DFT results

* Zn2SSe (space group R3m): DFT-PBE theoretical minimum vertical band gap 1.355 eV
* ordered Ga0.6Al0.4As0.8Sb0.2 (space group #160), (0001) biaxial strain, ε∥ = +1.6%, ε⊥ = 0: DFT-PBEsol average nearest-neighbor distance ⟨dNN⟩ 2.489 Å, smallest first-neighbour distance of gallium 2.468 Å, distance from gallium to the furthest atom in its first coordination sphere 2.656 Å
* As1 In2 N1 (space group #156), (10-10) in-plane biaxial strain of -1%: DFT-PBEsol cell parameter along the c axis 6.512 Å, density 6.279 g cm⁻³, average nearest-neighbor distance ⟨dNN⟩ 2.281 Å, smallest first-neighbour distance of arsenic 2.532 Å, distance from arsenic to the furthest atom in its first coordination sphere 2.634 Å, strain perpendicular to the (10-10) plane 1.058 %
* TiMoCo4 (space group F-43m), +1% uniaxial strain along [111]: MACE-MPA-0 (machine-learned potential) strain energy per atom 0.654 meV/atom, uniaxial stress (+ tensile, − compressive) 1.671 GPa
* Fe4 Mn1 Ta1 (space group #187): SevenNet-l3i5 (machine-learned potential) shear modulus (VRH average) 75.83 GPa, E_VRH 193.2 GPa, c11 249.4 GPa, c12 90.85 GPa, c13 84.63 GPa, c33 263.4 GPa
* As2 Ga2 In1 Sb1 (space group #44), (001) in-plane biaxial strain of -1%: DFT-PBEsol theoretical bandgap energy 0.0 eV
* Co1 Ga2 (space group #123): DFT-PBE c13 86.21 GPa, c33 234.2 GPa, c44 44.97 GPa, isotropic Poisson ratio (VRH) 0.292, polycrystalline P-wave velocity 5.034 km/s, polycrystalline transverse sound velocity 2.727 km/s
* W3VSe4Te4 (space group P3m1): DFT (LDA) total magnetic moment per atom 0.1 μ_B/atom
* Br2 P1 Pb1 Sc1 (space group #187), 4.5 GPa: DFT (LDA) volume 29 Å³ per atom
* Ge2SiN4 (space group Cc), -4.5% biaxial strain in the (010) plane, other dimensions held: DFT-PBE theoretical minimum vertical band gap 3.200 eV
* rutile NbO2 (space group #136): DFT-PBE volume 12 Å³ per atom [experimental value: NbO2 (I41/a): volume 11.59 Å³/atom (diffraction)]
* Hf2 S4 Se2 Ti1, sheet: PW91 ionization potential 5.8 eV
* Si3As4 (space group I-43d): DFT-PBE theoretical bandgap energy 0.0 eV
* Ba1 Mn1 Sb2 (space group #139), (100) in-plane biaxial strain of -1.2%: DFT (LDA) highest spin magnetic moment among all atomic sites 3.787 μ_B [experimental value: Ba1 Mn1 Sb2 (I4/mmm): ordered moment 3.95 μB (for Mn, at 4 K, by neutron diffraction, on a single crystal)]
* N2 Ta1 V1 (space group #187), (0001) in-plane biaxial strain of -1%: r²SCAN+SOC near-Fermi-level density of states (DOS, window half-width ≈ 0.2 eV) 0.053 states/eV per atom
* ordered Ge0.2Si0.8 (space group #160), (0001) in-plane biaxial strain of -1.5%: DFT-PBEsol strain energy per atom 6.405 meV/atom, average in-plane stress (tensile positive) -3.336 GPa
* ordered AlTe0.25Se0.5S0.25, sheet: DFT-PBEsol hole effective mass (harmonic mean over directions) 0.233 m0
* LuCoO3 perovskite (space group Pnma): DFT-r2SCAN highest spin magnetic moment among all atomic sites 0.000 μ_B
* Ge1 S1 Se1, sheet: DFT-PBE (remark: without LO-TO splitting) highest phonon wavenumber at q = 0 (without LO–TO splitting) 361 cm⁻¹
* alpha-Ti, (0001) biaxial strain, ε∥ = -2.4%, ε⊥ = 0: GFN1-xTB (tight binding) lowest zone-centre optic mode frequency (negative when imaginary) 152.6 cm⁻¹
* Bi1 Sb1 (space group #160), (11-20) in-plane biaxial strain of +1.5%: DFT-PBEsol lattice parameter along the a axis 4.473 Å, cell parameter along the c axis 11.54 Å, density 8.344 g cm⁻³, average nearest-neighbor distance ⟨dNN⟩ 3.008 Å, smallest first-neighbour distance of antimony 3.008 Å, distance from antimony to the furthest atom in its first coordination sphere 3.476 Å [experimental value: unstrained Bi1 Sb1 (R-3m): density 8.392 g/cm³ (284.15 K, specific gravity of Bi-Sb alloy)]
* 4H hexagonal Ag, starting from the P63/mmc structure: DFT-PBE near-Fermi-level density of states (DOS, window half-width ≈ 0.2 eV) 0.272 states/eV per atom, average Fermi velocity 13.59 10⁵ m/s
* Al2 C6 Ta7 Ti1 (space group #156), (0001) in-plane biaxial strain of -1%: r²SCAN+rVV10 near-Fermi-level density of states (DOS, window half-width ≈ 0.4 eV) 0.243 states/eV per atom
* Al6 Cu1 Ir1 (space group #187), 6 GPa: RPBE near-Fermi-level density of states (DOS, window half-width ≈ 0.2 eV) 0.320 states/eV per atom
* TaSiC2 (space group P3m1): DFT-PBE volume 12 Å³ per atom
* Nb1 O4 Y1 (space group #13): DFT-PBE (remark: doubtful: it includes the strain energy of another functional's geometry) formation enthalpy -3.1 eV/atom
* Ru3 Si2 Y1 (space group #191): DFT-PBE near-Fermi-level density of states (DOS, window half-width ≈ 0.2 eV) 0.925 states/eV per atom
* Cl2 La2 P2 Sr1 (space group #9): HSE06@PBE theoretical bandgap energy 1.9 eV
* Ca1 Ge2 Pd2 (space group #139): DFT-PBEsol near-Fermi-level density of states (DOS, window half-width ≈ 0.2 eV) 0.514 states/eV per atom, direction-averaged Drude plasma frequency 5.372 eV, bare in-plane plasma frequency ωp,ab 5.213 eV, Drude plasma frequency for light polarized along c 5.677 eV, (ρλ)_avg over directions 11.00 10⁻¹⁶ Ω m², (ρλ)_ab 10.71 10⁻¹⁶ Ω m²
* LiBiZr2O6 (space group P4/mmm): DFT-r2SCAN theoretical bandgap energy 2.3 eV
* Cu6 Pd1 Sn1 (space group #123): SevenNet-l3i5 (machine-learned potential) c44 49.60 GPa, isotropic Poisson ratio (VRH) 0.380, polycrystalline P-wave velocity 4.423 km/s, polycrystalline transverse sound velocity 1.949 km/s, θD from the mean sound velocity 274.6 K
* ordered In0.5Ga0.25Al0.25O (space group #164): DFT-PBEsol volume 12 Å³ per atom